{"formula": "rhombohedral Al1 Co1 Sr2", "sg": "R3m", "case": "on the lattice of Sr2PdAl", "xc": "PET-OMat-S (machine-learned potential)", "single-crystal elastic constant C44 [GPa]": 1.22, "ν (Hill average)": 0.235, "isotropic aggregate VP [km/s]": 1.998, "polycrystalline transverse sound velocity [km/s]": 1.177, "Debye temperature from elastic constants [K]": 118.9}
{"formula": "BeZn3Se4", "sg": "P-43m", "case": "-3% uniaxial strain along [001]", "xc": "MS-B86bl", "effective mass of electrons [m_0]": 0.15}
{"formula": "tetragonal ZrGeO4 (zirconium germanate)", "sg": "P4/nbm", "case": "+2% biaxial strain in the (001) plane, other dimensions held", "xc": "DFT-PBEsol", "strain energy per atom [meV/atom]": 12.94, "average in-plane stress (tensile positive) [GPa]": 9.663}
{"formula": "Al6C3N2", "sg": "R-3m", "xc": "DFT-r2SCAN", "mean atomic volume [Å³ per atom]": 11, "measured": "volume = 11.08 Å³/atom (diffraction)"}
{"formula": "monoclinic Al1 Pt6 Y2", "sg": "C2/m", "xc": "MVS", "density of states within about 0.2 eV of the Fermi energy [states/eV per atom]": 0.409}
{"formula": "cubic Bi1 Mn1 O3", "sg": "Pm-3m", "xc": "PET-OMat-S (machine-learned potential)", "mean atomic volume [Å³ per atom]": 12}
{"formula": "TiWRu3Co3", "sg": "P-4m2", "xc": "MACE-MPA-0 (machine-learned potential)", "frequency of the lowest Γ-point optical mode (negative values denote imaginary frequencies) [cm⁻¹]": 118.7}
{"formula": "rock-salt CaO", "sg": "Fm-3m", "xc": "DFT-PBEsol", "mean atomic volume [Å³ per atom]": 14, "measured": "volume = 13.95 Å³/atom (298 K, diffraction)"}
{"formula": "tetragonal Ag2 Ge1 Na1 Si1", "sg": "I4mm", "xc": "PET-OMat-S (machine-learned potential)", "single-crystal elastic constant C44 [GPa]": 13.50, "ν (Hill average)": 0.363, "isotropic aggregate VP [km/s]": 3.685, "polycrystalline transverse sound velocity [km/s]": 1.710, "Debye temperature from elastic constants [K]": 209.7}
{"formula": "orthorhombic B4 Ta3", "sg": "Immm", "xc": "rev-vdW-DF2", "density of states within about 0.2 eV of the Fermi energy [states/eV per atom]": 0.267}
{"formula": "trigonal Ge3 S1 Se3 Te2", "sg": "P3m1", "xc": "rev-vdW-DF2", "computed bandgap energy [eV]": 0.0}
{"formula": "orthorhombic tungsten monoboride", "case": "-0.8% uniaxial strain along [010]", "xc": "HISS+SOC", "density of states within about 0.2 eV of the Fermi energy [states/eV per atom]": 0.306, "average band velocity magnitude at EF [10⁵ m/s]": 7.844, "strain energy per atom [meV/atom]": 0.828, "stress along the uniaxial loading direction (positive for tension) [GPa]": -3.519}
{"formula": "trigonal Al4 As1 B2 N5", "sg": "P3m1", "xc": "DFT-PBEsol", "density of states within about 0.4 eV of the Fermi energy [states/eV per atom]": 0.076}
{"formula": "KBrCl6", "sg": "C2/m", "xc": "revPBE0", "computed minimum direct band gap [eV]": 4.132}
{"formula": "rhombohedral Co5 Ir2", "sg": "R-3m", "case": "+1.5% biaxial strain in the (0001) plane", "xc": "PBEsol+DMFT", "largest screened d-shell local moment in the paramagnetic phase [μ_B]": 0.876, "maximum short-time (τ = 0) d-shell moment [μ_B]": 1.654, "quasiparticle mass renormalization": 2.071}
{"formula": "rhombohedral ordered Sr0.5Ca0.5O", "sg": "R-3m", "case": "-1% biaxial strain in the (0001) plane", "xc": "PET-OMat-S+D3(BJ) (machine-learned potential)", "mean atomic volume [Å³ per atom]": 15}